Calculated properties

GGA-PBEsol gives CuSbF6 in P-3m1 an E_f of -1.91 eV per atom.
MACE-MPA-0 (machine-learned potential) predicts that TaWMo4CuIr in Pmm2 has an atomic volume of 15.5 Å3/atom.
GGA-PBEsol gives Fe2Sb3 in R-3c (-0.75% biaxial strain in the (0001) plane) an E(ε) − E(0) of 1.095 meV per atom and an average in-plane stress (tensile positive) of -1.216 GPa.
GGA-PBEsol gives cubic Cu3N ((110) in-plane biaxial strain of +0.8%) an E(ε) − E(0) of 0.951 meV per atom and an average in-plane stress (tensile positive) of 1.417 GPa.
GGA-PBEsol predicts that Hf3NbC2Si2 in P3m1 (uniaxial strain ε = +1.5% along [1-100]) has a calculated band gap of 0.00 eV.
GGA-PBEsol predicts that cubic double perovskite Ba2GdNbO6 has an atomic volume of 15.2 Å3/atom. Experiment gives Ba2GdNbO6 (I4/m) a volume of 15.33 Å³/atom (diffraction).
r2SCAN meta-GGA predicts that K2PdSe2 in Cmc2_1 has an atomic volume of 28.0 Å3/atom.
PBE0 predicts that Cs2CuAuCl2Br4 in I4/mmm (uniaxial strain ε = -3% along [100]) has a calculated band gap of 1.81 eV.
HSE06 hybrid DFT predicts that Ni7Ge in P-6m2 (+3.6% biaxial (0001) strain at constant perpendicular cell length) (remark: doubtful: the cell isn't fully relaxed) has an average DOS within approximately ±0.2 eV of the Fermi level of 0.325 states/eV per atom, a spin polarization near E_F of -33.58 %, a maximum site-projected spin moment of 1.000 Bohr magnetons, an E(ε) − E(0) of 66.45 meV per atom and an average in-plane stress (tensile positive) of 7.257 GPa.
PET-MAD-S 1.6 (machine-learned potential) gives RbKAg2Te2 in P-3m1 (remark: without LO-TO splitting) a highest optical phonon frequency at Γ of 135 cm⁻¹.
HSE06+D3 gives C2F6Se in P2_1/m (under 3 GPa pressure) (remark: doubtful: two programs disagree under rev-vdW-DF2) a b lattice parameter of 7.330 Å, a c of 5.618 Å and a volume change of -16.47 %.
GGA-PBEsol predicts that BaSr3SeTe3 in Amm2 (+2% biaxial (010) strain at constant perpendicular cell length) (remark: doubtful) has an average electron effective mass of 0.37 m₀.
r2SCAN meta-GGA gives Ti2Ni4AlGa in P4/mmm an average DOS within approximately ±0.2 eV of the Fermi level of 0.860 states/eV per atom.
r2SCAN meta-GGA predicts that ZrB12 in Fm-3m ((001) in-plane biaxial strain of +1%) has an atomic volume of 7.9 Å3/atom. In experiments on unstrained ZrB12 (Fm-3m), the volume is 7.81 Å³/atom (140 K, diffraction).
rVV10 predicts that C5H5NO3S in P2_1/c (under 2 GPa pressure) (remark: doubtful) has a reciprocal of the direction-averaged inverse hole effective mass of 7.646 m₀.
DFT-LDA predicts that Cs2InF5 in P4/mmm has a calculated lowest direct band-gap energy E_dir of 4.918 eV.
GGA-PBEsol predicts that hexagonal Mn5Ge3 ((0001) in-plane biaxial strain of +2.4%) has a strain component in the direction normal to (0001) of -0.700 %.
HSE12s predicts that WRu3CoSi5 in P4mm ((001) in-plane biaxial strain of -2.4%) has a calculated band gap of 0.00 eV.
MACE-MPA-0 (machine-learned potential) predicts that PdS in P6_3/mmc ((0001) in-plane biaxial strain of +1%) has an E(ε) − E(0) of 0.774 meV per atom and an average in-plane stress (tensile positive) of 0.799 GPa.
MACE-MPA-0 (machine-learned potential) gives CeBiO2Te in P2_1/m an atomic volume of 24.1 Å3/atom.
GGA-PBEsol gives Ga2S2Te in I4_1md (+1% [100] uniaxial strain, lateral dimensions fixed) (remark: doubtful) an average electron effective mass of 0.38 m₀.
PET-MAD-S 1.6 (machine-learned potential) gives ZnAl2HfN4 in I-42m a lowest zone-center optical phonon frequency (negative if imaginary) of 177.7 cm⁻¹.
r2SCAN meta-GGA predicts that In3Se4 in R-3m (under 1 GPa pressure) has an average DOS within approximately ±0.2 eV of the Fermi level of 0.153 states/eV per atom.
r2SCAN meta-GGA predicts that K3NaNb4O12 in Im-3m ((111) in-plane biaxial strain of -2.4%) has an a of 7.897 Å, a mass per unit volume of 4.753 g cm⁻³, an average distance from each atom to its closest neighbor of 2.128 Å, a shortest bond length from Nb to its first coordination sphere of 1.974 Å, a maximum first-shell bond length around niobium of 1.975 Å and a strain component in the direction normal to (111) of 2.056 %.
HSE06 hybrid DFT gives Sc2GeTe4 in C2/m a calculated lowest direct band-gap energy E_dir of 1.286 eV.
r2SCAN meta-GGA gives TiPtNi2Al4 in R3m an average DOS within approximately ±0.2 eV of the Fermi level of 0.618 states/eV per atom.
GGA-PBEsol gives In4Al3Sb7 in R3m ((0001) in-plane biaxial strain of +3%) an atomic volume of 33.7 Å3/atom.
DD-RSH-CAM predicts that C10H15N3O8 in P1 has a calculated band gap of 8.15 eV.
MS2 gives Al3GaO4 in C2 (+1% biaxial strain in the (001) plane) a calculated lowest direct band-gap energy E_dir of 3.115 eV.
r2SCAN meta-GGA predicts that AgSi2Bi2As in Cc has an E_f of 0.28 eV per atom.
r2SCAN meta-GGA predicts that Ti6AlGa2N3 in C2/m (C2/m order with 33% unlike pairs) has an average DOS within approximately ±0.4 eV of the Fermi level of 0.442 states/eV per atom and an E_rel (reference: C2/m ordering, 67% unlike pairs) of -1.522 meV per atom.
MACE-MPA-0 (machine-learned potential) gives La4RhLi2In in R-3m an E_f of -0.32 eV per atom.